{"formula": "Heusler Ni2TiGa", "sg": "Fm-3m", "xc": "RPBE", "ΔEf [eV atom⁻¹]": -0.5, "expt.": "formation enthalpy = -170 kJ/mol (298 K, direct reaction calorimetry)"}
{"formula": "zircon dysprosium vanadate", "xc": "vdW-DF3-opt2", "ΔEf [eV atom⁻¹]": -3.2}
{"formula": "D022 TaPd3", "sg": "I4/mmm, #139", "xc": "HSE06", "ΔEf [eV atom⁻¹]": -0.6, "expt.": "formation enthalpy = -144.4 kJ/mol (direct synthesis calorimetry at 1473 K)"}
{"formula": "zircon-type lutetium orthovanadate", "sg": "I41/amd, #141", "xc": "PBEsol", "ΔEf [eV atom⁻¹]": -3.0}
{"formula": "2MC-Sb5O7I", "xc": "PBEsol", "remark": "it relaxed far from the starting structure", "ΔEf [eV atom⁻¹]": -1.2}
{"formula": "cubic Laves phase GdFe2", "xc": "HSE06", "ΔEf [eV atom⁻¹]": 0.1, "expt.": "formation enthalpy = -35 kJ/mol (at 298 K, by solution calorimetry)"}
{"formula": "lithium thioindate", "sg": "Pna21, #33", "xc": "vdW-DF3-opt2", "ΔEf [eV atom⁻¹]": -1.0}
{"formula": "Cd12Ge17B8O58", "sg": "P-4", "xc": "vdW-DF2", "ΔEf [eV atom⁻¹]": -1.8}
{"formula": "beta-LiAl", "sg": "Fd-3m", "xc": "AM05", "ΔEf [eV atom⁻¹]": -0.1, "expt.": "formation enthalpy = -48.1 kJ/mol, or -0.249 eV/atom (298 K)"}
{"formula": "chalcopyrite zinc tin phosphide", "xc": "OFR2", "ΔEf [eV atom⁻¹]": -0.2, "expt.": "formation enthalpy = -86.6 kJ/mol"}
{"formula": "wurtzite-stannite Li2CdGeS4", "xc": "HSEsol", "ΔEf [eV atom⁻¹]": -1.0}
{"formula": "Ti2AlN MAX phase", "xc": "OFR2", "ΔEf [eV atom⁻¹]": -1.3}